First-principles data

We ran r²SCAN on BaThSb2 in I41/amd and found that its mass density is 6.76 g cm⁻³, its E_compound − E_competing phases is 84 meV atom⁻¹ and its cohesive energy Ec is 4.47 eV per atom.
When Ni2GeO4 in Fd-3m is calculated with r²SCAN+U, the mass density is 6.03 g cm⁻³ and the E_compound − E_competing phases is -49 meV atom⁻¹.
We ran r²SCAN on PtTh2P2 in P6_3/mmc, no. 194 and found that its mass density is 10.78 g cm⁻³, its E_compound − E_competing phases is -26 meV atom⁻¹, its cohesive energy Ec is 6.48 eV per atom and its DOS at EF is 0.21 per eV per atom.
We ran r²SCAN on Al3Ta2Hf2 in P6/mmm, no. 191 and found that its mass density is 10.70 g cm⁻³, its E_compound − E_competing phases is -11 meV atom⁻¹, its cohesive energy Ec is 6.04 eV per atom and its DOS at EF is 0.47 per eV per atom.
When HfMnAl in Cmcm is calculated with r²SCAN, the mass density is 8.66 g cm⁻³, the E_compound − E_competing phases is -19 meV atom⁻¹, the cohesive energy Ec is 4.80 eV per atom and the DOS at EF is 0.58 per eV per atom.
When Zn5Hf3 in Cmcm, no. 63 is calculated with r²SCAN, the mass density is 10.68 g cm⁻³, the E_compound − E_competing phases is 34 meV atom⁻¹, the cohesive energy Ec is 3.57 eV per atom and the DOS at EF is 0.51 per eV per atom.
We ran r²SCAN on cubic MnZrF6 in Fm-3m and found that its mass density is 3.09 g cm⁻³, its E_compound − E_competing phases is 18 meV atom⁻¹ and its cohesive energy Ec is 5.36 eV per atom. Experimentally, it has a density of 3.177 g/cm³ (cubic, ordered ReO3 type, X-ray density).
When Zn4NiZr in Cmcm, no. 63 is calculated with r²SCAN, the mass density is 7.59 g cm⁻³, the E_compound − E_competing phases is 60 meV atom⁻¹, the cohesive energy Ec is 2.95 eV per atom and the DOS at EF is 0.45 per eV per atom.
When GaTcV in I4mm, no. 107 is calculated with r²SCAN, the mass density is 8.66 g cm⁻³, the E_compound − E_competing phases is 18 meV atom⁻¹, the cohesive energy Ec is 4.99 eV per atom and the DOS at EF is 0.32 per eV per atom.
We ran r²SCAN on Co2YB6 in Immm, no. 71 and found that its mass density is 5.71 g cm⁻³, its E_compound − E_competing phases is 38 meV atom⁻¹, its cohesive energy Ec is 6.07 eV per atom and its DOS at EF is 0.26 per eV per atom.
We ran r²SCAN on A-type Y2O3 in P-3m1, no. 164 and found that its mass density is 5.54 g cm⁻³, its E_compound − E_competing phases is 55 meV atom⁻¹ and its cohesive energy Ec is 7.17 eV per atom. Experiment gives Y2O3 (Ia-3) a cohesive energy of 7.21 eV per atom (with the zero-point motion left in, extrapolated to 0 K, from enthalpies of formation and atomisation). Experiment gives Y2O3 (bixbyite, Ia-3) a density of 5.04 g/cm³.
We ran r²SCAN on OsTcNb2 in Fm-3m, no. 225 and found that its mass density is 12.31 g cm⁻³, its E_compound − E_competing phases is 3 meV atom⁻¹, its cohesive energy Ec is 7.12 eV per atom and its DOS at EF is 0.71 per eV per atom.
When beta-Bi2O3 is calculated with r²SCAN+rVV10, the mass density is 9.25 g cm⁻³, the E_compound − E_competing phases is 13 meV atom⁻¹ and the cohesive energy Ec is 4.06 eV per atom. Measurements on it find a density of 9.17 g/cm³ (β, metastable phase). Measurements on Bi2O3 (P21/c) find a cohesive energy of 3.61 eV per atom (heats of formation).
We ran r²SCAN on SnZnCa in P6_3/mmc, no. 194 and found that its mass density is 4.95 g cm⁻³, its E_compound − E_competing phases is 24 meV atom⁻¹, its cohesive energy Ec is 2.84 eV per atom and its DOS at EF is 0.09 per eV per atom.
When Sr2OTe in P4/nmm, no. 129 is calculated with r²SCAN, the mass density is 4.86 g cm⁻³, the E_compound − E_competing phases is 1 meV atom⁻¹ and the cohesive energy Ec is 4.68 eV per atom.
When CoPS in Pbca, no. 61 is calculated with r²SCAN, the mass density is 5.08 g cm⁻³, the E_compound − E_competing phases is -90 meV atom⁻¹ and the cohesive energy Ec is 4.28 eV per atom. In the lab, CoPS (pyrite-type derivative, tetragonal) shows a density of 5.08 g/cm³ (298 K, X-ray density).